Benchmark for cubic AlV2O4

Volume
- calculated, MACE-MPA-0 (machine-learned potential): 10.66 Å³/atom
- calculated, r²SCAN: 10.01 Å³/atom
- calculated, SevenNet-l3i5 (machine-learned potential): 10.6 Å³/atom
- calculated, DFT-LDA: 9.281 Å³/atom
- calculated, GGA-PBE: 9.873 Å³/atom
- measured: 9.82 Å³/atom (diffraction)

Lattice constant a
- calculated, r²SCAN: 8.292 Å
- calculated, DFT-LDA: 8.04 Å
- measured: 8.192 Å (diffraction)